{"compound": "hafnium vanadium boride (HfV2B6)", "space_group": "P-31m, no. 162", "system": "Al replacing B, site fraction 1/18", "method": "MACE-MPA-0 (machine-learned potential)", "substitutional energy [eV]": 3.66}
{"compound": "Au-Cu compound Au3Cu2", "space_group": "I4/mmm, no. 139", "method": "EAM (force field)", "compression modulus [GPa]": 195}
{"compound": "vanadium oxide (V5O12)", "space_group": "P1, no. 1", "method": "DFT (r2SCAN)", "largest atomic spin magnetic moment [μ_B]": 0.627}
{"compound": "RbNbO3", "space_group": "R3m", "lab value": "RbNbO3 (P-1): volume = 17.27 Å³/atom (diffraction)", "method": "DFT (r2SCAN)", "mean atomic volume [Å³/atom]": 13.7}
{"compound": "Mn-Co compound Mn3Co", "space_group": "P63/mmc, no. 194", "system": "(0001) slab, slab thickness = 5.8 Å", "method": "DFT (r2SCAN)", "magnetic moment per atom [μB per atom]": 3.24}
{"compound": "Ag3AsO4", "space_group": "P-43n", "system": "Hg substituting for Ag, 8.33% Hg", "method": "DFT (r2SCAN)", "DOS within ~0.4 eV of EF [states/eV per atom]": 0.065}
{"compound": "Cu2GeSe3", "space_group": "P31m, no. 157", "system": "Si replacing Ge, site fraction 1/6", "method": "hybrid DFT (HSE06)", "DOS within ~0.4 eV of EF [states/eV per atom]": 0.189}
{"compound": "Mg2Zn2Se3Te(010) surface", "space_group": "Cm, no. 8", "system": "slab thickness = 8.3 Å", "method": "r2SCAN+D3(BJ)", "electron affinity χ [eV]": 3.25}
{"compound": "Ca4Sn3GeN8", "space_group": "R-3m, no. 166", "system": "Bi replacing Sn, site fraction 1/6", "method": "mBEEF", "remark": "doubtful: it includes the strain energy of another functional's geometry", "substitutional energy [eV]": 2.75}
{"compound": "LaAu10Ag2", "space_group": "P-1", "system": "Li substituting for Ag, 1 in 4", "method": "hybrid DFT (HSE06)", "DOS within ~0.4 eV of EF [states/eV per atom]": 0.249}
{"compound": "chalcopyrite AgAlSe2", "system": "Ge replacing Se, site fraction 1/16", "method": "SevenNet-l3i5 (machine-learned potential)", "substitutional energy [eV]": 2.26}
{"compound": "CdZn4S2Te3", "space_group": "Cm, no. 8", "method": "DFT (PBEsol)", "remark": "without LO-TO splitting", "highest optical phonon frequency at Γ [cm⁻¹]": 311}
{"compound": "MgCdZnTe3", "space_group": "Cm", "method": "DFT (PBEsol)", "shear sound speed (polycrystalline) [km s⁻¹]": 1.739, "θD^el [K]": 183.6}
{"compound": "chromium germanide (Cr3Ge)", "space_group": "Pm-3n, no. 223", "system": "Al replacing Cr, site fraction 1/24", "method": "hybrid DFT (HSE06)", "substitutional energy [eV]": -0.42}
{"compound": "Au-Ag compound Au2Ag", "space_group": "I4/mmm, no. 139", "system": "Li replacing Ag, site fraction 1/9", "method": "DFT (r2SCAN)", "substitutional energy [eV]": -1.00}
{"compound": "TaZn8", "space_group": "I4/mmm", "system": "(100) surface, 8.2 Å film", "method": "hybrid DFT (HSE06)", "DOS within ~0.2 eV of EF [states/eV per atom]": 0.359}
{"compound": "Mg2Rh2Si", "space_group": "P4/mbm", "system": "(100) surface, 9.1 Å film", "method": "r2SCAN+SOC", "remark": "doubtful: it includes the strain energy of another functional's geometry", "γ_surf [J/m2]": 1.93}
{"compound": "W5Mo7", "space_group": "C2/m", "system": "Nb substituting for W (next to 6 Mo and 2 W), 1 in 15", "method": "DFT (LDA)", "remark": "doubtful", "DOS within ~0.4 eV of EF [states/eV per atom]": 0.547}
{"compound": "cobalt boride (Co2B)", "space_group": "I4/mcm, no. 140", "system": "Al replacing B, site fraction 1/8", "method": "DFT (PBEsol)", "DOS within ~0.4 eV of EF [states/eV per atom]": 1.085, "spin polarisation of the electronic states near the Fermi level [%]": -46.99, "total spin magnetic moment of the cell [μ_B]": 14.33, "largest atomic spin magnetic moment [μ_B]": 0.994}
{"compound": "Mn-Pd compound MnPd4", "space_group": "I4/m, no. 87", "system": "(110) slab, slab thickness = 4.3 Å", "method": "DFT (PBEsol)", "remark": "not the ground state", "γ_surf [J/m2]": 2.09}
{"compound": "Ca-Pt-Ag-Ga compound Ca2Pt4AgGa3", "space_group": "P-4m2, no. 115", "system": "neutral Ca self-interstitial, supercell size: 40 atoms", "method": "TM", "DOS within ~0.4 eV of EF [states/eV per atom]": 0.345}
{"compound": "Mg3RhAg2", "space_group": "P4/mmm", "system": "(101) surface, 9.1 Å film", "method": "WC", "remark": "doubtful: it includes the strain energy of another functional's geometry", "γ_surf [J/m2]": 1.37}
{"compound": "TaTi2SiC4(11-20) surface", "space_group": "P3m1, no. 156", "system": "slab thickness = 4.9 Å", "method": "hybrid DFT (HSE06)", "computed band gap Eg [eV]": 0.00}
{"compound": "aluminum telluride (Al2Te3)", "space_group": "I41md, no. 109", "lab value": "Al2Te3 (phase not stated): formation enthalpy = -0.676 eV/atom (298 K, combustion microbomb calorimetry)", "method": "r2SCAN+D4", "remark": "doubtful: it includes the strain energy of another functional's geometry", "formation enthalpy [eV/atom]": -0.51}